monoclinic HgCdO2 (C2/m)
functional: DFT (r2SCAN)
volume: 16.2 A^3/atom
lab value: volume = 15.04 Å³/atom (diffraction)

orthorhombic MoO3 (Pna2_1)
functional: DFT (r2SCAN)
remark: signs depend on the cell's orientation
Pockels coefficient r33: 32.1 pm/V
Pockels coefficient r13: 2.41 pm/V
Pockels coefficient r23: -2.27 pm/V
Pockels coefficient r42: -0.25 pm/V
Pockels coefficient r51: -0.17 pm/V

trigonal CsSb(PO4)2 (P-3)
functional: DFT (r2SCAN)
√⟨u_c²⟩ of Cs at 298 K: 0.161 Å
rms thermal displacement of Cs atoms normal to the c axis at 298 K: 0.136 Å
√⟨u_c²⟩ of Sb at 298 K: 0.097 Å
rms thermal displacement of Sb atoms normal to the c axis at 298 K: 0.065 Å
√⟨u_c²⟩ of P at 298 K: 0.090 Å
rms thermal displacement of P atoms normal to the c axis at 298 K: 0.076 Å

rhombohedral La2GeI2 (R-3m), at 300 K
functional: r²SCAN+rVV10
50% quantile of the κ_L-weighted phonon frequency distribution: 38 cm-1
90% quantile of the κ_L-weighted phonon frequency distribution: 113 cm-1